{"compound": "Zn5STe4", "space_group": "R3m", "system": "point defect Sb_{Zn} (site 2 of 5), site fraction 1/20", "method": "r²SCAN", "total magnetization of the cell [μB]": 1, "largest local magnetic moment (spin contribution) [μB]": 0.290}
{"compound": "B2NP", "space_group": "R3m", "method": "HSE", "theoretical smallest valence-to-conduction band gap at the same k-point [eV]": 2.320}
{"compound": "Sr2ZrTiO6", "space_group": "I4/m", "system": "(100) surface, 8.4 Å film", "method": "GGA-PBE", "theoretical smallest valence-to-conduction band gap at the same k-point [eV]": 2.964}
{"compound": "(100) FeB-type titanium monosilicide surface", "system": "12.9 Å slab", "method": "r²SCAN", "average DOS within approximately ±0.2 eV of the Fermi level [states/eV per atom]": 0.467}
{"compound": "CaSr3", "space_group": "Pm-3m", "method": "SevenNet-l3i5 (machine-learned potential)", "E_form [eV atom⁻¹]": 0.0}
{"compound": "(11-20) GaAl2As2Sb surface", "space_group": "P3m1", "system": "6.2 Å slab", "method": "HSE", "theoretical smallest valence-to-conduction band gap at the same k-point [eV]": 0.797}
{"compound": "(11-20) Pb5S3Te2 surface", "space_group": "R-3m", "system": "6.5 Å slab", "method": "LDA", "workfunction [eV]": 4.5}
{"compound": "half-Heusler ZrCoSb", "system": "point defect Pb_{Sb}, site fraction 1/8", "method": "AM05", "remark": "doubtful", "total magnetization of the cell [μB]": 0.233, "largest local magnetic moment (spin contribution) [μB]": 0.024}
{"compound": "(001) PdSn4 surface", "space_group": "Ccce", "system": "13.1 Å slab", "method": "GGA-PBE", "workfunction [eV]": 4.2}
{"compound": "BaAlBO3F2", "space_group": "P-62c", "method": "PBE0", "theoretical maximum gap around the Fermi energy [eV]": 9.081, "theoretical energy gap between occupied and unoccupied states [eV]": 9.081, "expt.": "optical gap 7.52 eV (UV absorption edge)"}
{"compound": "(010) WMoGeSi3 surface", "space_group": "Amm2", "system": "6.8 Å slab", "method": "SevenNet-l3i5 (machine-learned potential)", "surface energy σ [J/m²]": 1.5}
{"compound": "(010) NiCu3 surface", "space_group": "C2/m", "system": "7.5 Å slab", "method": "LDA", "theoretical band gap [eV]": 0.0, "expt.": "bulk Cu0.75Ni0.25 (alloy, Fm-3m): band gap 0 eV (metallic, no gap)"}